Simulation summary

- HgCdC4N4S4 (space group I-4), on the lattice of HgZnC4N4S4: DFT-r2SCAN lowest optical-branch frequency at the BZ center (negative for an imaginary mode) 29.87 cm-1, ⟨ε<sub>∞</sub>⟩ 3.405, zero-frequency electronic refractive index (directional average) 1.845, signed birefringence (n<sub>ε</sub> − n<sub>ω</sub>) -0.172 [experiment: unstrained HgCdC4N4S4 (I-4): refractive index = 1.9814 (single crystal, at 589.3 nm, in the basal plane, 293 K)]
- HP3-silicon(IV) sulfide, -1.6% isotropic strain within the (110) plane: DFT-PBEsol average volume per atom 21.3 Å³/atom [experiment: unstrained SiS2 (I-42d): volume = 21.34 Å³/atom (diffraction)]
- FeCo4 (space group R-3m), on the lattice of IrCo4: DFT-r2SCAN average DOS within approximately ±0.2 eV of the Fermi level 0.771 states/eV per atom, spin polarization ratio near the Fermi energy -65.77 %, maximum spin magnetic moment on a single atom 2.949 Bohr magnetons
- ScInW<sub>2</sub>O<sub>8</sub> (space group P-3m1): HSE12s calculated VBM–CBM gap 4.79 eV